DFT results

AlC<sub>2</sub>O<sub>6</sub>Rb (No. 148) by DFT-HSE06 (remark: without LO-TO splitting) => ω<sub>max</sub>(Γ) 1490 1/cm
CdHgMgSe<sub>4</sub>Zn (No. 82) by DFT-PBEsol (remark: without LO-TO splitting) => ω<sub>max</sub>(Γ) 273 1/cm
Pb3CdSe2Te2 (R-3m) by GFN1-xTB (tight binding) (remark: without LO-TO splitting) => ω<sub>max</sub>(Γ) 171 1/cm
AsCHf<sub>2</sub> (No. 194) by DFT-PBEsol (remark: without LO-TO splitting) => ω<sub>max</sub>(Γ) 542 1/cm
BiCa<sub>2</sub>Cd<sub>2</sub>P<sub>2</sub>SbSr<sub>2</sub> (No. 8) by DFT-r2SCAN (remark: without LO-TO splitting) => ω<sub>max</sub>(Γ) 258 1/cm
ClF<sub>6</sub>K (No. 148), +1.5% uniaxial strain along [11-20] by r2SCAN+D3(BJ) (remark: without LO-TO splitting) => ω<sub>max</sub>(Γ) 572 1/cm
AlHf<sub>2</sub>Si<sub>2</sub> (No. 71), -0.8% biaxial strain in the (010) plane by DFT-r2SCAN (remark: without LO-TO splitting) => ω<sub>max</sub>(Γ) 457 1/cm
As<sub>4</sub>PdSr<sub>3</sub> (No. 71), +2.4% biaxial strain in the (001) plane, other dimensions held by MACE-MPA-0 (machine-learned potential) (remark: without LO-TO splitting) => ω<sub>max</sub>(Γ) 190 1/cm
Ga4Al2N4SbP (Cm), +3% biaxial strain in the (100) plane by PET-OMat-S (machine-learned potential) (remark: without LO-TO splitting) => ω<sub>max</sub>(Γ) 581 1/cm
Mg<sub>2</sub>N<sub>2</sub>Sr (No. 164), +2% biaxial strain in the (0001) plane by DFT-PBEsol (remark: without LO-TO splitting) => ω<sub>max</sub>(Γ) 477 1/cm
Li4SnSiS6 (Cm) by DFT-PBEsol (remark: without LO-TO splitting) => ω<sub>max</sub>(Γ) 573 1/cm
niobium diarsenide (NbAs<sub>2</sub>) (No. 12) by N12 (remark: without LO-TO splitting) => ω<sub>max</sub>(Γ) 307 1/cm; vs measured: highest zone-centre phonon 300 cm⁻¹ (monoclinic, single crystal, 10 K, polarized Raman scattering)